At the the learned potential PET-MAD, at its own relaxed structure and not DFT's level, Sc2Si [R-3, No. 148] shows a MLIP-relaxed volume of 20.35 Å3/atom, an E_f (MLIP energies, MLIP-relaxed geometries) of -0.720 eV per atom and a machine-learned force field energy above the hull of competing phases at MLFF-optimised geometries of 16 meV/atom.

At the the learned potential PET-MAD, at its own relaxed structure and not DFT's level, HfTi3O5 [P2_1, No. 4] shows a MLIP-relaxed volume of 11.23 Å3/atom, an E_f (MLIP energies, MLIP-relaxed geometries) of -3.070 eV per atom and a machine-learned force field energy above the hull of competing phases at MLFF-optimised geometries of 86 meV/atom.

According to the learned potential PET-OMATPES, at its own relaxed structure and not DFT's, NiPtS2 [C2/m, No. 12] has a MLIP-relaxed volume of 16.41 Å3/atom, an E_f (MLIP energies, MLIP-relaxed geometries) of -0.298 eV per atom and a machine-learned force field energy above the hull of competing phases at MLFF-optimised geometries of 196 meV/atom.

According to the learned potential PET-MAD, at its own relaxed structure and not DFT's, BaSr5As3 [Amm2, No. 38] has a MLIP-relaxed volume of 33.25 Å3/atom, an E_f (MLIP energies, MLIP-relaxed geometries) of -1.000 eV per atom and a machine-learned force field energy above the hull of competing phases at MLFF-optimised geometries of 143 meV/atom.

According to the learned potential PET-MAD, at its own relaxed structure and not DFT's, Bi2O3 [Cm, No. 8] has a MLIP-relaxed volume of 20.26 Å3/atom, an E_f (MLIP energies, MLIP-relaxed geometries) of -1.167 eV per atom and a machine-learned force field energy above the hull of competing phases at MLFF-optimised geometries of 117 meV/atom. Measurements on Bi2O3 (P-421c) find a volume of 16.88 Å³/atom (diffraction). Measurements on Bi2O3 (P21/c) find a formation enthalpy of -137.8 kcal/mol, or -1.195 eV/atom.

At the the learned potential PET-MAD, at its own relaxed structure and not DFT's level, In2W3O8 [P6_3mc, No. 186] shows a MLIP-relaxed volume of 12.10 Å3/atom, an E_f (MLIP energies, MLIP-relaxed geometries) of -1.815 eV per atom and a machine-learned force field energy above the hull of competing phases at MLFF-optimised geometries of 127 meV/atom.

At the the learned potential PET-MAD, at its own relaxed structure and not DFT's level, LaHf4Mo2 [Amm2] shows a MLIP-relaxed volume of 21.45 Å3/atom, an E_f (MLIP energies, MLIP-relaxed geometries) of 0.197 eV per atom and a machine-learned force field energy above the hull of competing phases at MLFF-optimised geometries of 267 meV/atom.

At the the learned potential PET-MAD, at its own relaxed structure and not DFT's level, Ag2BiSbO5 [P-1, No. 2] shows a MLIP-relaxed volume of 15.35 Å3/atom, an E_f (MLIP energies, MLIP-relaxed geometries) of -0.955 eV per atom and a machine-learned force field energy above the hull of competing phases at MLFF-optimised geometries of 99 meV/atom.

According to the learned potential PET-MAD, at its own relaxed structure and not DFT's, AuZn2 [P6222] has a MLIP-relaxed volume of 15.42 Å3/atom, an E_f (MLIP energies, MLIP-relaxed geometries) of -0.181 eV per atom and a machine-learned force field energy above the hull of competing phases at MLFF-optimised geometries of 30 meV/atom.

According to the learned potential PET-MAD, at its own relaxed structure and not DFT's, W3Ge2 [Pmma, No. 51] has a MLIP-relaxed volume of 19.04 Å3/atom, an E_f (MLIP energies, MLIP-relaxed geometries) of 0.105 eV per atom and a machine-learned force field energy above the hull of competing phases at MLFF-optimised geometries of 105 meV/atom.

At the the learned potential PET-MAD, at its own relaxed structure and not DFT's level, BaP2 [P21/c] shows a MLIP-relaxed volume of 27.01 Å3/atom, an E_f (MLIP energies, MLIP-relaxed geometries) of -1.017 eV per atom and a machine-learned force field energy above the hull of competing phases at MLFF-optimised geometries of 2 meV/atom.

According to the learned potential PET-OMATPES, at its own relaxed structure and not DFT's, AuVO4 [C2/c, No. 15] has a MLIP-relaxed volume of 15.37 Å3/atom, an E_f (MLIP energies, MLIP-relaxed geometries) of -1.420 eV per atom and a machine-learned force field energy above the hull of competing phases at MLFF-optimised geometries of 18 meV/atom.